First-principles data

When BiCa<sub>2</sub>ScO<sub>6</sub> (space group R3) is calculated with r²SCAN, the lowest optical phonon at the zone centre (negative if imaginary) is 169.8 cm⁻¹, the mean electronic relative permittivity is 4.399, the long-wavelength refractive index (mean over directions) is 2.097 and the birefringence (extraordinary less ordinary index) is -0.028.
We ran DD-r2SCANH on Ag<sub>2</sub>BeSiO<sub>4</sub> (space group I-4) and found that its theoretical band gap is 3.7 eV.
We ran GGA-PBEsol on Mn8N (space group Fm-3m) (remark: doubtful) and found that its net magnetic moment is 0.0 μB per atom.
When stannite copper zinc tin selenide ((110) in-plane biaxial strain of +2%, no out-of-plane cell relaxation) is calculated with r2SCAN+D3(BJ), the theoretical band gap is 0.0 eV. Measurements on unstrained Cu2ZnSnSe4 (kesterite, I-4) find a band gap of 1.05 eV (direct, at zone centre, diffuse reflectance and transmission).
When NbCu3 (space group I4/mmm) is calculated with PET-OMat-S (machine-learned potential), the elastic constant C44 is 87.05 GPa and the Poisson's ratio (Hill average) is 0.372.
When 3R-molybdenum(IV) selenide (space group R3m) (+0.75% [11-20] uniaxial strain) is calculated with r2SCAN+D3(BJ) (remark: without LO-TO splitting), the highest zone-center phonon frequency is 353 cm⁻¹. When MoSe2 (2H, P63/mmc) is measured, the highest zone-centre phonon is 353 cm⁻¹ (few layers, film, 2 layers, 300 K, confocal Raman).
When Ni<sub>5</sub>Ta (space group F-43m) is calculated with rMS-RPBEl, the volume is 12 Å³ per atom.
When GaCuC<sub>4</sub>P<sub>4</sub> (space group P-43m) is calculated with GGA-PBEsol, the hole mass (harmonic mean over directions) is 1.256 m_e, the elastic constant C11 is 37.53 GPa, the elastic constant C12 is 37.52 GPa, the elastic constant C44 is -0.23 GPa and the highest zone-centre vibration of the computed cell is 1410 cm⁻¹.
When zinc orthosilicate (space group Cmmm) is calculated with HSE, the theoretical band gap is 3.8 eV. Experimentally, Zn2SiO4 (willemite, R-3) has a band gap of 5.4 eV.
When tetragonal platinous sulfide (biaxially strained by -1.6% in the (110) plane) is calculated with GGA-PBEsol, the lowest optical phonon at the zone centre (negative if imaginary) is 105.1 cm⁻¹.
We ran HSE on GaPdRuTi (space group I-4m2) and found that its theoretical band gap is 0.0 eV.
We ran r²SCAN on HgTl<sub>2</sub>SiSe<sub>4</sub> (space group I-42m) (shear strain of +3.6% between the [110] and [001] directions) and found that its lowest optical phonon at the zone centre (negative if imaginary) is 21.09 cm⁻¹.